Computed values

We ran DFT-PBE on HfTi2Ta3N6 [Pmm2] and found that its volume is 10.6 Å³/atom.
We ran DFT-r2SCAN on chalcopyrite AgInSe2(110) (slab thickness = 4.3 Å) and found that its surface energy is 0.31 J/m2.
We ran vdW-DF-C09 on Al(Cu)^{0} (4-fold site) in Cu3In2AlO6 [C2/m] (supercell size: 36 atoms, reference: pure elements) (remark: doubtful: it includes the strain energy of another functional's geometry) and found that its defect formation energy is -0.76 eV.
When Va(P)^{0} (site 2 of 3) in In6P5As [C222] (supercell size: 24 atoms, reference: pure elements) is calculated with PET-OMat-S (machine-learned potential), the defect formation energy is 2.13 eV.
We ran DFT-PBEsol on ZrLi [P4/nmm] and found that its lattice constant a is 3.017 Å, its lattice constant c is 9.187 Å, its density is 3.900 g/cm³, its mean distance to the nearest neighbour is 3.005 Å and its mean distance from Zr to its 12 nearest neighbours is 3.108 Å.
We ran DFT-PBE on Rb2Cs2Se3S3 [Cm] and found that its lattice constant a is 10.96 Å, its lattice constant b is 7.953 Å, its lattice constant c is 8.279 Å, its density is 3.542 g/cm³, its mean distance to the nearest neighbour is 2.739 Å and its β of the conventional cell is 90.10 °.
When Ru2Rh [C2/m] is calculated with DFT-r2SCAN, the theoretical band gap is 0.00 eV.
When wurtzite GaAs(10-10) (slab thickness = 17.5 Å) is calculated with PBE0@PBE, the ionization energy is 5.58 eV. In experiments on GaAs (F-43m), the ionisation energy is 5.5 eV (photoemission threshold).
When VReSi4(100) [C2/m] (slab thickness = 15.4 Å) is calculated with DFT-PBEsol, the work function is 4.53 eV.
We ran WC on Va(Ba)^{0} in Ba2MgReO6 [Fm-3m] (calculated in a cell of 30 atoms) and found that its net spin moment of the cell is 0.002 μB and its largest spin moment on one atom is 0.001 μB.
When ZnNi2O4 [Fd-3m] is calculated with DFT (LDA), the net moment is 0.28 μB/atom.
When Li2Zn2PAs(11-20) [R3m] (slab thickness = 6.2 Å) is calculated with DFT-PBE, the mean distance to the nearest neighbour is 2.462 Å, the distance between the film's outermost nuclei is 4.589 Å and the shortest distance between two atoms is 2.369 Å.
When Zn3SO2(110) [Cmc2_1] (slab thickness = 10.2 Å) is calculated with rev-vdW-DF2, the ionization energy is 6.54 eV.
When a free-standing 2D crystal of Bi2Sb2SeTe5 [P2/m] (1-layer slab) is calculated with DFT (LDA), the electron affinity is 4.45 eV.
We ran HSE06@PBE on Va(O)^{0} (next to 1 Ga and 3 In) in InGaZnO4 [R3m] (calculated in a cell of 28 atoms) (remark: doubtful) and found that its theoretical widest gap near the Fermi level is 1.631 eV. Measurements on undoped InGaZnO4 (R-3m) find a band gap of 3.5 eV (single crystal).
We ran PBE+D3(BJ) on a free-standing 2D crystal of SiSSe [P3m1] (N = 4 layers) and found that its mean distance to the nearest neighbour is 2.374 Å, its height between the outermost atoms is 20.44 Å and its mean spacing of the layers is 5.893 Å.
When Va(S)^{0} in a sheet of Ge2SSe (calculated in a cell of 32 atoms) is calculated with DFT (LDA) (remark: doubtful), the ionization energy is 4.46 eV.
When Cd(Ga) in GaAl2N3 [P3m1] (substituted fraction x = 1/4) is calculated with PET-OMat-S (machine-learned potential), the substitution energy is 3.73 eV.
We ran DFT-PBEsol on C(N) (site 4 of 4) in Hf3Zr3N4O6 [Cm] (substituted fraction x = 1/8) (remark: doubtful: it includes the strain energy of another functional's geometry) and found that its substitution energy is 4.73 eV.
When a free-standing 2D crystal of WSeS [C2/m] (N = 3 layers) is calculated with DFT (LDA), the ionization energy is 5.19 eV.
We ran DFT-PBEsol on a neutral Ga vacancy (site 2 of 3) in In2Ga3AlP6 [P3m1] (36-atom cell) (remark: doubtful: the moment doesn't fit the electron count, so bands are partly filled on this k-mesh) and found that its net spin moment of the cell is 1.375 μB and its largest spin moment on one atom is 0.169 μB.
When PtCoO2(11-20) [R-3m] (slab thickness = 4.2 Å) is calculated with DFT-r2SCAN, the mean distance to the nearest neighbour is 1.883 Å, the distance between the film's outermost nuclei is 2.815 Å and the shortest distance between two atoms is 1.849 Å.
We ran DFT-PBEsol on WMoSi4 [Imma] and found that its lattice constant a is 4.521 Å, its lattice constant b is 7.818 Å and its lattice constant c is 9.040 Å.
We ran DFT-PBE on a neutral Nb vacancy (3-fold site) in TaNbCN [P3] (36-atom cell) and found that its density of states within about 0.4 eV of the Fermi level is 0.297 states/eV per atom.
We ran DFT-PBE on fcc Co and found that its volume is 10.8 Å³/atom. Measurements on Co (Fm-3m) find a volume of 11.17 Å³/atom (diffraction).
When N(C) (site 4 of 4) in MoSi3C4 [P3m1] (substituted fraction x = 1/16) is calculated with DFT-PBEsol, the substitution energy is -1.54 eV.
We ran DFT (LDA) on Cr2In(110) [I4/mmm] (slab thickness = 10.6 Å) and found that its density of states within about 0.2 eV of the Fermi level is 1.035 states/eV per atom.
We ran MS2 on a thin film exposing the (110) face of CuCl (about 9 Å thick, with iodine in place of the outermost chlorine) and found that its electron affinity is 3.69 eV.
When CaCdF4(100) [Pmmn] (slab thickness = 3.9 Å) is calculated with PBEsol+D3, the ionization energy is 7.29 eV.
When HfPtGe2(100) [Pmn2_1] (slab thickness = 7.6 Å) is calculated with DFT (LDA), the density of states within about 0.2 eV of the Fermi level is 0.556 states/eV per atom.
We ran MACE-MPA-0 (machine-learned potential) on Fe4Ni [I4/m] and found that its volume is 11.8 Å³/atom.
We ran DFT-PBE on Mg(Al) (site 2 of 4) in kyanite (Al2SiO5) (substituted fraction x = 1/8) and found that its theoretical widest gap near the Fermi level is 5.347 eV and its theoretical gap between filled and empty levels is 0.000 eV. Experimentally, undoped Al2SiO5 (kyanite, P-1) has a band gap of 9.4 eV (300 K, normal-incidence specular reflectance).